DFT (PBEsol) gives Ti3Ru2Cu (P4/mmm) (+0.8% uniaxial strain along [001]) an atomic volume of 14.1 A^3/atom. DFT (PBEsol) gives Sr2SnO2S2 (No. 12) an atomic volume of 19.6 A^3/atom. SevenNet-0+D3(BJ) (machine-learned potential) predicts that Cd3ZnS3Te (No. 156) (+2% uniaxial strain along [11-20]) has an atomic volume of 25.8 A^3/atom. DFT (PBEsol) gives Sc6Zr3SO2 (No. 12) an atomic volume of 18.4 A^3/atom. MACE-MPA-0 (machine-learned potential) predicts that Sn3Bi4 (No. 215) (at 2 GPa) has an atomic volume of 36.4 A^3/atom. DFT (PBEsol) predicts that C12H30I4N2 (C2/m) (at 6 GPa) has an atomic volume of 8.4 A^3/atom. In experiments on C12H30I4N2 (C2/m) at ambient pressure, the volume is 11.72 Å³/atom (295 K, diffraction). DFT (r2SCAN) predicts that HfTi3O8 (No. 8) (-1% biaxial strain in the (100) plane) has an atomic volume of 12.0 A^3/atom. BEEF-vdW gives CdHg5 (No. 189) an atomic volume of 35.3 A^3/atom. DFT (PBEsol) gives Ge6Se5Te (No. 12) (at 8 GPa) an atomic volume of 20.0 A^3/atom. rVV10 gives HfTaS2Se2 (P-3m1) an atomic volume of 22.7 A^3/atom. DFT (PBEsol) gives Zn2PN3 (No. 36) (-1% biaxial strain in the (001) plane) an atomic volume of 10.2 A^3/atom. SevenNet-l3i5 (machine-learned potential) gives WRu4 (No. 87) an atomic volume of 14.4 A^3/atom.